crystal; symmetry; method; V/N [Å³/atom]; expt.
Nd6CO7; P312; DFT (r2SCAN); 17.5; -
PbCu8Si3Se12; P1; r2SCANh; 21.6; -
Li7TlAg32F40; P4; DFT (r2SCAN); 13.2; -
ZnScGaTiO6; P21/m; DFT (r2SCAN); 11.6; -
CuFeS2; P-4m2; DFT (r2SCAN); 18.0; volume = 18.03 Å³/atom (diffraction)
Ti4V2C5; C2/m; DFT (r2SCAN); 10.6; -
NdPdGa; Pnma; DFT (r2SCAN); 20.9; -
K2Ga6Sn7Sb4; F-43m; r2SCAN+rVV10; 31.7; -
Na2BeSiSe4; C2/c; DFT (r2SCAN); 23.2; -
MgNbO3; P-3c1; DFT (r2SCAN); 10.8; -
orthorhombic perovskite SrHfO3; Pnma; r2SCAN0; 13.5; -
Cd2Al4S7; Fmm2; r2SCAN+rVV10; 22.5; -
Ca9Si4O16(O2); P21; hybrid DFT (HSE06); 14.4; -
SrPtC4; P6/mmm; DFT (r2SCAN); 15.2; -
YMg2B2N4Br; P-3m1; DFT (r2SCAN); 14.3; -
In8Ge6O20(BO4)(PO4); P1; DFT (r2SCAN); 12.5; -
Zn3Sn3As2P4; I-42d; r2SCAN+rVV10; 23.2; -
BaGe; P21/c; DFT (r2SCAN); 32.9; BaGe (Cmcm): volume = 32.45 Å³/atom (diffraction)
Sr3GeO5; Pa-3; DFT (PBEsol); 15.1; -
ZnSc3GaAl2O10; Cm; DFT (r2SCAN); 10.7; -
SrMgSbCl; P4/nmm; r2SCAN+rVV10; 27.7; -
InHf2NS2; R-3m; DFT (r2SCAN); 19.0; -
NaLi2In3Rh4F24; R-3; DFT (r2SCAN); 12.6; -
FeInGaO4; P2/m; r2SCAN+U; 11.9; -
MAB phase Mo2AlB2; -; DFT (PBEsol); 10.9; -
CdI2; P42/nmc; r2SCAN+D4; 41.7; CdI2 (P3m1): volume = 35.47 Å³/atom (diffraction)
Y2ScHf2Ge4; P21/c; DFT (r2SCAN); 20.7; -
CaGe3; R-3m; r2SCAN+rVV10; 22.8; -
W3Te3Se2S; Pnnm; r2SCAN+rVV10; 22.9; -
TiO; P-62m; DFT (r2SCAN); 10.3; TiO (Fm-3m): volume = 9.89 Å³/atom (diffraction)
PdBi3; P-3m1; DFT (r2SCAN); 28.5; -
EuCd7Zn8Te8Se8; R3m; r2SCAN+rVV10; 28.9; -